DFT results

formula; symmetry; case; functional; remark; result; observed
L12 Fe3Ge; -; Zr_{Fe} defect, 16.7% Zr substitution; PBEsol; -; "average distance from the impurity site to the 12 nearest atoms 2.626 Å; volumetric strain based on volume per atom 5.526 %"; -
L12 Ni3Fe(3 1 1) surface; -; slab thickness = 5.3 Å; HSE06; doubtful: it includes the strain energy of another functional's geometry; surface formation energy 2.3 J/m^2; -
rhombohedral La2NiTiO6(11-20) surface; R-3, rhombohedral; slab thickness = 5.6 Å; HSE06; not the ground state; theoretical bandgap energy 3.9 eV; -
monoclinic Sn2GeSi11; Cm, monoclinic; Va_{Si}[0] defect (site 7 of 11), supercell of 42 atoms; PBEsol; -; "average nearest-neighbor outward relaxation at the defect site -0.458 Å; largest displacement magnitude among host-lattice atoms 1.147 Å"; -
monoclinic ordered CdSe0.6Te0.4; Cm, monoclinic; -; HSE06; -; "theoretical largest gap near E_F 0.991 eV; theoretical electronic gap between occupied and empty levels 0.991 eV"; CdSe0.6Te0.4 (hexagonal, P63mc): band gap = 1.55 eV (film, optical absorption)
tetragonal Y2CdMgAs2O2; P-4m2, tetragonal; -; HSE06; -; harmonic mean of the directional hole effective masses 0.394 m_0; -
monoclinic AlInB8P6Sb4; Pm, monoclinic; -; HSE12s; -; theoretical bandgap energy 0.7 eV; -
Sc5Cu5O13; P1; -; LDA+U; -; maximum site-projected spin moment 0.591 μ_B; -
monoclinic Cd3Zn4SSe6; Cm, monoclinic; -; HSE06; -; "theoretical largest gap near E_F 1.892 eV; theoretical electronic gap between occupied and empty levels 1.892 eV"; -
EuGa2Al2; I4/mmm; (100) surface, 8.4 Å film; r2SCAN; -; theoretical bandgap energy 0.0 eV; -
tetragonal ThAu2Si2(1 0 0) surface; I4/mmm, tetragonal; slab thickness = 8.6 Å; r2SCAN; -; work function 4.4 eV; -
orthorhombic Co6Mg3Al2Si; Immm, orthorhombic; -; r2SCAN; -; "DOS within ~0.4 eV of E_F 0.421 states/eV per atom; G_VRH 114.7 GPa; Young's modulus E in the Hill approximation 278.4 GPa; mixing enthalpy with respect to Fm-3m Co2MgSi and Fm-3m Co2MgAl -21.22 meV atom⁻¹; ν_VRH 0.213; speed of sound (longitudinal, polycrystalline) 7.263 km/s"; -
orthorhombic Sc8In2AlGa; Imm2, orthorhombic; -; SG4; -; DOS within ~0.4 eV of E_F 1.153 states/eV per atom; -
orthorhombic HfSn2SiO8; Immm, orthorhombic; Va_{O}[0] defect (next to 1 Si), supercell of 24 atoms; HSE06; -; largest displacement magnitude among host-lattice atoms 0.735 Å; -
ZrNi5B2; Immm; (100) surface, 8.4 Å film; r²SCAN+rVV10; -; DOS within ~0.2 eV of E_F 0.491 states/eV per atom; -
Sr2SbBr; R-3m; (11-20) surface, 4.7 Å film; PBEsol; -; ionization energy 3.9 eV; -
triclinic MgPb3Sn2Te6; P-1, triclinic; Bi_{Te} defect (next to 3 Pb and 3 Sn), 1 out of 18; LDA; doubtful: it includes the strain energy of another functional's geometry; substitution energy E_sub 1.1 eV; -
rhombohedral Y3C2; R-3m, rhombohedral; -; r²SCAN+SOC; -; formation energy from the elements -0.5 eV per atom; -
monoclinic FeCu3Sb4Te4; Pm, monoclinic; -; PBEsol; not the ground state; "mean nearest-neighbour (NN) distance of copper for a coordination number of 4 2.526 Å; mean nearest-neighbour (NN) distance of iron for a coordination number of 4 2.491 Å"; -
monoclinic Ga2SSeTe(0 1 0) surface; Cm, monoclinic; slab thickness = 9.7 Å; r2SCAN; -; ionization energy 5.7 eV; -
tetragonal Sc3RhAu2; P4/mmm, tetragonal; Va_{Sc}[0] defect (next to 4 Au, 4 Rh and 6 Sc), supercell of 24 atoms; HSE06; -; DOS within ~0.4 eV of E_F 0.525 states/eV per atom; -
Ti5In2Bi; I4/mmm; (100) surface, 10.4 Å film; PET-OMat-S (machine-learned potential); -; surface formation energy 1.1 J/m^2; -
LaAgIn5; P4/mmm; neutral La-on-Ag antisite, 28-atom cell, from the pure elements; MACE-MPA-0 (machine-learned potential); -; formation enthalpy 1.6 eV; -
monoclinic BaMnGa2Ge; P2/m, monoclinic; -; PBEsol; -; DOS within ~0.4 eV of E_F 0.374 states/eV per atom; -
cubic LiTaRuSi; F-43m, cubic; -; rev-vdW-DF2; -; harmonic mean of the directional hole effective masses 0.614 m_0; -
MgPd2Ag; P4/mmm; neutral Mg vacancy, 32-atom cell, from the pure elements; HSE06; doubtful: it includes the strain energy of another functional's geometry; formation enthalpy 3.2 eV; -
trigonal FeIr2(11-20) surface; P-3m1, trigonal; slab thickness = 6.7 Å; PBEsol; -; work function 4.7 eV; -
monoclinic PbSnSTe; P2_1/m, monoclinic; -; HSE06; -; theoretical minimum direct energy gap 0.873 eV; -
triclinic CdZn5S2Se4; P1, triclinic; As_{Se} defect (site 2 of 4), 1 out of 8; r2SCAN; doubtful: it includes the strain energy of another functional's geometry; substitution energy E_sub 2.1 eV; -
rhombohedral Hf2AlN; R-3m, rhombohedral; -; SevenNet-0 (machine-learned potential); -; volume per atom 16 Å3/atom; -
Ti3Rh; Cmcm; (001) surface, 8.8 Å film; vdW-DF3-opt1; -; theoretical bandgap energy 0.0 eV; -
rhombohedral Zr2TiMnS6; R3, rhombohedral; Va_{Zr}[0] defect (site 1 of 2), supercell of 30 atoms; PBEsol+DMFT; -; "largest persistent d-electron local moment in the paramagnet 4.138 μ_B; maximum short-time (τ = 0) d-shell moment 4.226 μ_B"; -